First-principles data

Formula, Space group, System, Method, Remark, Result, experiment
Mn2FeAsO7, Cm, -, PBE+U, -, lattice constant a 6.105 Å; b-axis length 9.037 Å; unit cell dimension c 5.140 Å; cell angle beta (conventional cell) 97.80 degrees, -
rhombohedral AuCoSe2, #160, -, DFT-PBE, -, formation energy from the elements 0.03 eV per atom, -
rhombohedral K4InTaCl12, #166, "+3% (0001) biaxial strain, out-of-plane dimension fixed", DFT-PBEsol, doubtful, m_e* 2.16 mₑ, -
hexagonal gadolinium oxide, -, "+2% (0001) biaxial strain, out-of-plane dimension fixed", WC, -, largest local magnetic moment (spin contribution) 7.010 Bohr magnetons, -
monoclinic TaNi3GeSi3, #6, biaxially strained by +1.5% in the (001) plane, DFT-PBEsol, -, maximum first-shell bond length around germanium 2.945 Å; strain along the (001) plane normal -1.531 %, -
tetragonal VMoC2, #123, constrained to the TaMoC2 lattice, DFT-PBE, -, average nearest-neighbour interatomic distance 2.213 Å; mean bond length between the V site and its 6 nearest neighbours 2.213 Å, -
bismuth sulfide, -, "isolated sheet, uniaxially strained by +1.5% along a shortest lattice vector", DFT-PBE, -, average nearest-neighbour interatomic distance 2.793 Å; thickness between the outermost atoms 6.595 Å; minimum first-shell distance around Bi 2.741 Å; maximum first-shell bond length around bismuth 3.008 Å; lateral strain ε_lat (in-plane) -0.407 %, -
orthorhombic ordered Ta0.5Nb0.5, #65, -, revPBE, -, N(E) within ~0.2 eV of E_F 1.446 states/eV per atom; average Fermi velocity 5.203 10⁵ m/s; Hill-averaged shear modulus G_H 49.67 GPa; Hill-averaged Young's modulus 136.6 GPa; Poisson's ratio (Hill) 0.375; polycrystalline longitudinal sound velocity 4.495 km s⁻¹, -
rhombohedral ordered HgS0.5Se0.5, #166, -, DFT (LDA), without LO-TO splitting, ω_max(Γ) 199 cm⁻¹, -
cubic Ca2SnZrO6, #225, at a pressure of 5 GPa, DFT-PBEsol, -, lowest zone-center optical phonon frequency (negative if imaginary) -245.8 cm⁻¹, -
tetragonal LaLuAl2O6, #125, -, PBE+D3(BJ), -, m_e* 0.66 mₑ, -
trigonal MgCdSSe, #156, biaxially strained by +1.2% in the (10-10) plane, PET-OMAD-S (machine-learned potential), -, volume 25.6 Å³ per atom, -
hexagonal B3V3N8, #174, -1.5% [1-100] uniaxial strain, DFT-r2SCAN, -, average transverse strain 0.527 %, -
tetragonal SrPbTi2O6, #123, biaxially strained by +0.75% in the (001) plane, revTPSS, -, elastic strain energy 1.238 meV per atom; average in-plane stress (tensile positive) 2.656 GPa, -
petedunnite (CaZnSi2O6), C2/c, -, PBEsol+D3(BJ), doubtful: it includes the strain energy of another functional's geometry, formation energy from the elements -2.69 eV per atom, -
rhombohedral boron oxide, #167, biaxially strained by +3% in the (0001) plane, r2SCAN+rVV10, doubtful: two programs disagree under rev-vdW-DF2, unit cell dimension c 17.61 Å, -
tetragonal CaFCl, #129, biaxially strained by -1.5% in the (001) plane, DFT (LDA), -, volume 15.6 Å³ per atom, unstrained CaFCl (P4/nmm): volume 17.23 Å³/atom (diffraction)
CaCuHfO4, I4mm, -, DFT-PBEsol, -, computed VBM–CBM gap 0.00 eV, -
CuCo2Te4, Fd-3m, -, MACE-MPA-0 (machine-learned potential), -, Hill-averaged shear modulus G_H 30.41 GPa; Hill-averaged Young's modulus 79.86 GPa; elastic constant C11 111.8 GPa; elastic constant C12 51.00 GPa; elastic constant C44 30.40 GPa; Poisson's ratio (Hill) 0.313, -
hexagonal cesium manganese iodide, #194, biaxially strained by -1.2% in the (0001) plane, DFT-PBE, -, largest local magnetic moment (spin contribution) 4.221 Bohr magnetons; elastic strain energy 1.090 meV per atom; average in-plane stress (tensile positive) -0.299 GPa, "unstrained CsMnI3 (P63/mmc): ordered moment 3.7 μB (powder, for Mn, neutron diffraction)"
rhombohedral CaZn3O4, #160, -, DFT-PBE, -, m_e* 0.22 mₑ, -
tetragonal zirconium trialuminide, -, -, DFT-r2SCAN, doubtful: it includes the strain energy of another functional's geometry, formation energy from the elements -0.53 eV per atom, "formation enthalpy -206.4 kJ/mol (D023 tetragonal (tI16), 298 K, solution calorimetry in liquid Al)"
hexagonal Hf5Ga3, #193, biaxially strained by +1.2% in the (0001) plane, DFT-PBEsol, -, N(E) within ~0.4 eV of E_F 0.737 states/eV per atom; elastic strain energy 4.735 meV per atom; average in-plane stress (tensile positive) 3.346 GPa, -
InGaAsSb, Cm, +1% biaxial strain in the (010) plane, PET-OMat-S (machine-learned potential), -, volume 30.3 Å³ per atom, -
Ca4PNbS8, C2/m, -, DFT-PBE, -, volume 22.8 Å³ per atom, -
monoclinic Pb2Se2VO8Cl, #4, at a pressure of 4 GPa, DFT (LDA), -, volume 13.9 Å³ per atom, "Pb2Se2VO8Cl (P21) at ambient pressure: volume 15.75 Å³/atom (293 K, diffraction)"
tetragonal Ni3Ru4, #139, -, SCAN, doubtful: it includes the strain energy of another functional's geometry, formation energy from the elements 0.17 eV per atom, -
Au4In7Sn, P-43m, -, MACE-MPA-0 (machine-learned potential), -, volume 25.1 Å³ per atom, -
ZnSn3O4, I4mm, -1% uniaxial strain along [001], SevenNet-l3i5+D3(BJ) (machine-learned potential), -, volume 17.2 Å³ per atom, -
monoclinic ZrTi2FeNi2, #11, biaxially strained by +2% in the (001) plane, DFT-PBEsol, -, volume 14.2 Å³ per atom, -
soda niter (sodium nitrate), -, sheared by +1.5% between the [0001] and [11-20] axes, DFT (LDA), doubtful, hole effective mass (harmonic mean over directions) 6.548 mₑ, -
Cd4HfSnO8, P2/m, -, MACE-MPA-0 (machine-learned potential), -, volume 13.3 Å³ per atom, -